At the PET-OMat-S (machine-learned potential) level, ZrFeNi2Pd2 (Imm2) shows a volume per atom of 14.7 Å³/atom. According to r2SCAN, a Mn_Ni center (9-fold site) in a sheet of Ni2TaTe3 (1 of 12 replaced) (remark: doubtful: the result may have an error that comes from the set-up or the analysis) has a WF of 4.60 eV. According to HSE06, Cs2I3Br (Cm) has a VRH shear modulus G of 2.19 GPa, a Young's modulus (Voigt–Reuss–Hill average) of 5.93 GPa, a polycrystalline Poisson's ratio ν (Hill average) of 0.358, a longitudinal wave velocity of the polycrystalline aggregate of 1.669 km/s, a S-wave velocity of the polycrystalline material of 0.785 km/s and a ΘD (elastic) of 68.48 K. At the sX-LDA level, Mo substituting for Cu in CuSiO3 (Pmma) (1 in 6) (remark: not the ground state; doubtful) shows a calculated largest eigenvalue gap in the neighborhood of the Fermi level of 3.265 eV, a calculated ε(lowest unoccupied) − ε(highest occupied) of 1.845 eV, a total spin magnetic moment of the cell of 7 μ_B and a maximum local spin moment of 3.238 μ_B. Experimentally, undoped CuSiO3 (dehydrated dioptase, R-3) has a band gap of 3.52 eV (powder, 300 K, UV-VIS reflectance). At the N12 level, InAgMgSe3 (Cm) (remark: doubtful) shows an orientationally averaged effective hole mass (harmonic average) of 0.859 mₑ. At the GFN1-xTB (tight binding) level, a Te_Se center (site 1 of 4) in 4H-NbSe2 (4.17% Te doping) shows a D(E) averaged from about 0.4 eV below to about 0.4 eV above EF of 1.127 states/eV per atom. At the r2SCAN level, Ga substituting for Al in ZrIn2Al (I4/mmm) (1 in 9) shows a D(E) averaged from about 0.4 eV below to about 0.4 eV above EF of 0.319 states/eV per atom. According to HISS, Ga substituting for Tl in YbPdTl (P31m) (1 in 9) has a D(E) averaged from about 0.4 eV below to about 0.4 eV above EF of 0.374 states/eV per atom. According to PBEsol+DMFT, a NiCoIr2(100) slab (I-4m2) (7.2 Å thick film) has a maximum long-time d-shell magnetic moment in the paramagnetic phase of 1.222 μ_B, a max. instantaneous d moment of 1.762 μ_B and a QP mass enhancement of 1.904. According to HSE06, a two-dimensional (2D) nanosheet of Si2Se has a calculated largest eigenvalue gap in the neighborhood of the Fermi level of 0.699 eV and a calculated ε(lowest unoccupied) − ε(highest occupied) of 0.699 eV. At the r2SCAN level, Al2MnV (F-43m) shows a calculated direct band gap of 0.549 eV. At the AM05 level, a BiY2Te(11-20) slab (R-3m) (4.4 Å thick film) shows a calculated E_gap of 0.00 eV. According to LDA, Rh substituting for Ir (4-fold site) in BaIr2Sn2 (Cmme) (1 in 12) (remark: doubtful: it includes the strain energy of another functional's geometry) has a substitutional energy of -0.45 eV. At the HSE06 level, the (010) surface of Y3Si (Pnma) (4.5 Å film) shows a D(E) averaged from about 0.2 eV below to about 0.2 eV above EF of 1.030 states/eV per atom. According to PBEsol, Ni6Pt2Co3Fe (Immm) has an enthalpy of formation of -0.05 eV/atom. According to PBEsol, a V_Sr⁰ center in Pt7CaSr2Si2 (C2/m) (36-atom cell, μi = μi(pure element)) (remark: doubtful) has an E_form of 2.85 eV.